First-principles data

According to PBEsol, B2PAs [Pmc2_1, No. 26] (biaxial ε∥ = +2.4%, (001) plane) has an average volume per atom of 13 Å³ per atom.

According to PET-OMAD-S (machine-learned potential), Li2ScBS4 [I-4, No. 82] has an average volume per atom of 19 Å³ per atom.

At the HSE06 level, Fe4Co2Al3Si3 [Imm2, No. 44] shows an average volume per atom of 10 Å³ per atom.

At the r2SCAN level, CdHg3ZnTe5 [Imm2] (at 2 GPa) shows an average volume per atom of 33 Å³ per atom.

At the r²SCAN+SOC level, Nb3N [P-6m2, No. 187] shows an average volume per atom of 15 Å³ per atom.

According to r²SCAN-L, Ti2TaGe6 [C222, No. 21] has an average volume per atom of 16 Å³ per atom.

According to HSE06, BiCrF6 [R-3] (remark: doubtful: it relaxed to a cell whose proportions differ from the given one's by over 8%) has an average volume per atom of 17 Å³ per atom.

At the PBEsol level, MgCO3 [P321] (+1% uniaxial strain along [0001]) shows an average volume per atom of 9 Å³ per atom. In the lab, unstrained MgCO3 (R-3c) shows a volume of 9.31 Å³/atom (diffraction).

According to r²SCAN+rVV10+SOC, Cd4HgSeTe4 [I-4m2] has an average volume per atom of 33 Å³ per atom.

According to r²SCAN+rVV10, Janus SnSSe ([11-20] axis strained uniaxially by +3%) has an average volume per atom of 25 Å³ per atom.

At the vdW-DF-C09 level, SrZn2 [I41/amd] shows an average volume per atom of 24 Å³ per atom. In the lab, SrZn2 (Imma) shows a volume of 24.28 Å³/atom (diffraction).

According to MACE-MPA-0 (machine-learned potential), SrRhGa [P4/nmm] has an average volume per atom of 25 Å³ per atom.

According to PBEsol, YVS4 [I4_1/a, No. 88] has an average volume per atom of 21 Å³ per atom.

At the HSE06 level, In3P2As [Cm, No. 8] shows an average volume per atom of 27 Å³ per atom.

According to PBEsol, In2GaN2As [P3m1, No. 156] has an average volume per atom of 18 Å³ per atom.

According to r2SCAN, CaGa3Al [I4mm, No. 107] (under 8 GPa) has an average volume per atom of 18 Å³ per atom.

At the optB88-vdW level, Ge2S2SeTe [P3m1, No. 156] shows an average volume per atom of 24 Å³ per atom.

According to optB88-vdW, B2AlP2As [I-4m2, No. 119] has an average volume per atom of 15 Å³ per atom.

According to PET-MAD-S 1.6 (machine-learned potential), Cs2BrClF4 [P2/m, No. 10] has an average volume per atom of 27 Å³ per atom.

According to AM05, SrZnHgAl2 [Cmcm, No. 63] has an average volume per atom of 21 Å³ per atom.

At the SevenNet-l3i5 (machine-learned potential) level, Rh5Ni [P4/mmm, No. 123] shows an average volume per atom of 14 Å³ per atom.

At the r2SCAN level, Sc4Ti4Si3Ge [I4mm, No. 107] shows an average volume per atom of 18 Å³ per atom.

At the r2SCAN level, Ba2Zn4Al2SiGe [Amm2, No. 38] shows an average volume per atom of 22 Å³ per atom.

According to r2SCAN, Ta2C [P-31m] has an average volume per atom of 14 Å³ per atom. As measured, Ta2C (P-3m1) has a volume of 13.77 Å³/atom (293 K, diffraction).